Calculated properties

r2SCAN meta-GGA predicts that beta-strontium cyanamide has an a-axis lattice constant of 3.974 angstrom, a lattice parameter c of 15.13 angstrom, a ρ of 3.073 g/cm³ and a ⟨dNN⟩ of 1.582 angstrom. As measured, SrCN2 (R-3m) has a = 3.973, c = 15.028 Å (293 K, diffraction).
DFT (PBEsol) predicts that L12 Ni3Ge [Pm-3m] has a calculated bandgap energy of 0.00 eV.
HSE06 hybrid DFT gives TaNbV3Al [R3m] a N(E) within ~0.4 eV of EF of 0.801 states/eV per atom, a maximum zone-centre phonon frequency ω_max of the modelled cell of 457.7 1/cm and a mixing energy relative to Nb2V3Al and Ta2V3Al in the R-3m structure of 0.311 meV per atom.
CAM-B3LYP gives In5Sb3S3 [Pmm2] a calculated bandgap energy of 2.84 eV.
AM05 gives MoPt [Pmma] (+1% uniaxial strain along [001]) a wavenumber of the lowest-lying optical phonon at the Brillouin zone centre (negative if imaginary) of 96.44 1/cm.
MS-PBEl gives BaMg2Cu [R3m] (in the BaMg2Au lattice) a N(E) within ~0.2 eV of EF of 0.679 states/eV per atom and an avg. Fermi velocity vF of 4.915 10⁵ m/s.
HSE06+D3 predicts that TiSe2Br2 [C2/m] has a ρ of 4.676 g/cm³, a ⟨dNN⟩ of 2.458 angstrom, an a-axis lattice constant of 6.634 angstrom, a b-axis length of 11.85 angstrom, a lattice parameter c of 7.196 angstrom and a conventional-cell β of 113.3 degrees.
DFT (PBEsol) gives Rh4Fe [I4/m] (remark: not the ground state) an enthalpy of formation of -0.01 eV atom⁻¹.
DFT (PBEsol) gives LaSc2AlN4 [R3m] (remark: without LO-TO splitting) a top zone-centre optical mode of 617 1/cm.
optB86b-vdW gives Sc3O [P6322] a calculated bandgap energy of 0.00 eV.
PET-OMat-S (machine-learned potential) predicts that Ni5GeSi [P4/mmm] has an enthalpy of formation of -0.33 eV atom⁻¹.
SCAN+rVV10 gives MoRu2Si [P4/mmm] a N(E) within ~0.2 eV of EF of 0.511 states/eV per atom and an avg. Fermi velocity vF of 5.681 10⁵ m/s.
MACE-MPA-0 (machine-learned potential) predicts that Y3NiIn2Al3 [P-62m] has a C44 of 66.76 GPa, a νH of 0.258, a polycrystalline longitudinal elastic wave velocity vl of 4.943 km/s, an aggregate shear-wave velocity VS of 2.821 km/s and an elastic Debye temperature θD of 334.3 K.
TM predicts that 1T-vanadium ditelluride [P-3m1] ([1-100]–[11-20] shear strain: +6.75%) has a magnetic moment of 0.41 μB per atom.
r2SCAN meta-GGA predicts that Rb2NbSeCl5 [I4mm] (under 6 GPa pressure) has a relative volume change of -18.78 %.
r2SCAN meta-GGA gives CaPdGa2Ge [I4mm] an average volume per atom of 19.2 Å³ per atom.
HSE06 hybrid DFT gives Mg4Au3Ga [P4/mmm] a wavenumber of the lowest-lying optical phonon at the Brillouin zone centre (negative if imaginary) of 46.40 1/cm.
mBJ gives Ag2GaBO4 [I-4] ((001) in-plane biaxial strain of -0.75%) a calculated Eg (direct) of 2.231 eV.
r²SCAN+D4 gives gamma-indium monoselenide [R3m] an average volume per atom of 29.8 Å³ per atom.
DFT (PBEsol) gives ZnScTlSSe3 [P1] (remark: doubtful) a static relative permittivity of 13.8.
DFT (PBEsol) predicts that In3Ga2AlP2As4 [P1] has an enthalpy of formation of -0.27 eV atom⁻¹.
HSE06+BSE gives CaHfGeO5 [C2/c] ((001) in-plane biaxial strain of +3%) an index of refraction n at a wavelength of 589 nm accounting for electron-hole attraction of 1.977.
HISS predicts that AgCuGa2Te3S [Cm] ((001) in-plane biaxial strain of +3%) has a calculated bandgap energy of 0.80 eV.
mBJ gives AsNO [P-4] a calculated bandgap energy of 3.41 eV.